DFT results

Experimentally, Bi2Se3 (R-3m) has a volume of 28.38 Å³/atom (diffraction). LDA gives paraguanajuatite (Bi<sub>2</sub>Se<sub>3</sub>) a volume of 28 Å³/atom.
PET-MAD-S 1.6 (machine-learned potential) gives zirconium titanium silicide (ZrTiSi<sub>2</sub>) (space group P2<sub>1</sub>/m, No. 11) a volume of 16 Å³/atom.
When ScSb (Fm-3m) is measured, the volume is 24.87 Å³/atom (diffraction). PBE predicts that rock-salt ScSb (space group Fm-3m, No. 225) has a volume of 25 Å³/atom.
PBEsol predicts that the Ru-Ni-Al compound RuNi<sub>2</sub>Al<sub>3</sub> (space group P2/m, No. 10) has a volume of 12 Å³/atom.
In the lab, Si (Fd-3m) shows a volume of 20.02 Å³/atom (diffraction). PBE predicts that hexagonal diamond Si has a volume of 20 Å³/atom.
PET-OMAD-S (machine-learned potential) predicts that zinc-blende SiGe (space group F-43m, No. 216) has a volume of 21 Å³/atom.
r2SCAN gives V<sub>3</sub>GeN (space group Cmcm, No. 63) a volume of 12 Å³/atom.
PBEsol gives the Ag-Pd-Zn compound Ag<sub>3</sub>PdZn<sub>4</sub> (space group R-3m, No. 166) a volume of 15 Å³/atom.
MEAM (force field) gives the Fe-Co compound Fe<sub>3</sub>Co<sub>2</sub> (space group I4/mmm, No. 139) a volume of 12 Å³/atom.
Experimentally, TaS2 (P63/mmc) has a volume of 19.18 Å³/atom (diffraction). r2SCAN+D3(BJ)-ATM predicts that 2H-TaS2 (space group P63/mmc) has a volume of 20 Å³/atom.
PET-OMat-S (machine-learned potential) gives WGeSi (space group Cm, No. 8) a volume of 15 Å³/atom.
Experimentally, Ge (Fd-3m) has a volume of 22.64 Å³/atom (298 K, diffraction). Tersoff (force field) predicts that BC8 Ge has a volume of 21 Å³/atom.
PBE predicts that SrHfCO (space group R3m, No. 160) has a volume of 15 Å³/atom.
PBEsol gives Ti<sub>2</sub>GeO<sub>6</sub> (space group C2, No. 5) a volume of 17 Å³/atom.
Measurements on Ti (P63/mmc) find a volume of 17.64 Å³/atom (diffraction). LDA predicts that α-Ti has a volume of 16 Å³/atom.
As measured, BiSI (Pnma) has a volume of 29.62 Å³/atom (diffraction). r2SCAN predicts that demicheleite-(I) (BiSI) (space group Pnma, No. 62) has a volume of 33 Å³/atom.